Calculated properties

Compound	Symmetry	System	Method	Energy of formation [eV per atom]	experiment
monoclinic MnAg7O2 (manganese silver oxide)	#12	-	r²SCAN	-0.57	-
tetragonal La2MoO6 (lanthanum molybdenum oxide)	#142	-	r²SCAN	-3.18	-
cubic NaTaF6 (sodium hexafluorotantalate)	#225	-	PBE	-3.25	-
rhombohedral ordered LaSb0.5As0.5	#166	-	r²SCAN	-1.67	-
CuMnO3	P-1	-	r²SCAN	-1.50	-
Rb3VO3Se	R3c	-	r2SCAN+rVV10	-2.15	-
HfZrSiO6	C2/c	-	PBE	-3.19	-
tetragonal Ba2U2ZrO10 (barium uranium zirconium oxide)	#139	spin-restricted	r2SCAN+U	-3.35	-
cubic SrMoF6 (strontium molybdenum fluoride)	#225	-	r²SCAN	-3.28	-
tetragonal SrFe2P2 (strontium iron phosphide)	#139	-	r²SCAN	-0.79	-
Y2CI2	R-3m	-	r2SCAN+rVV10	-1.21	-
trigonal K3As2F9	#150	-	r2SCAN+rVV10	-2.60	-
trigonal Sn5Sb2Se8	#164	-	r2SCAN+rVV10	-0.38	-
monoclinic La2BrCl2	#12	-	HSEsol	-2.03	-
ZnFe2ReO6	R3	-	r²SCAN	-1.58	-
Li2ZrTeO6	R3	-	PBE	-2.08	-
monoclinic Na3Co2O5 (sodium cobalt oxide)	#5	-	r2SCAN+U	-1.43	-
tetragonal Zr3Ni3SnGe2 (zirconium nickel tin germanide)	#119	spin-restricted	r²SCAN	-0.80	-
cubic P (phosphorus)	#221	-	r2SCAN+rVV10	0.11	P (red): formation enthalpy = -18.4 kJ/mol (298 K, relative to white phosphorus)
monoclinic NaClF2	#12	-	r²SCAN	-1.74	-
Pb2Fe(CN)6	P-3	-	r²SCAN	0.17	-
hexagonal GaI3 (gallium triiodide)	#194	-	HSE06+D3	-0.33	GaI3 (P21/c): formation enthalpy = -239 kJ/mol (at 298 K)
orthorhombic FeOCl (iron oxychloride)	#29	-	r2SCAN+rVV10	-1.40	FeOCl (rhombic, Pmmn): formation enthalpy = -408.4 kJ/mol (298 K)
tetragonal W2P (tungsten phosphide)	#129	-	PBE	-0.15	-
orthorhombic NiB (nickel monoboride)	#62	-	r²SCAN	-0.24	NiB (Cmcm): formation enthalpy = -46 kJ/mol (quoted from thermochemical reference data)
orthorhombic HgS (mercury sulfide)	#63	-	r2SCAN+rVV10	-0.19	HgS (cinnabar, P3121): formation enthalpy = -13.9 kcal/mol (298 K)
orthorhombic MnRuOs3 intermetallic	#63	-	r²SCAN	0.00	-
β-SnS	Cmcm	-	r2SCAN+rVV10	-0.50	SnS (Pnma): formation enthalpy = -100 kJ/mol (298 K)
hexagonal Y3Pd2PtAl3 intermetallic	#189	spin-restricted	r²SCAN	-1.00	-
orthorhombic Be(BF4)F	#36	-	r²SCAN	-3.20	-
RbCoMnS3	C2221	-	r²SCAN	-0.94	-
hexagonal NaHg2 intermetallic	#191	-	PBE	-0.25	formation enthalpy = -18.5 kcal/mol, or -0.267 eV/atom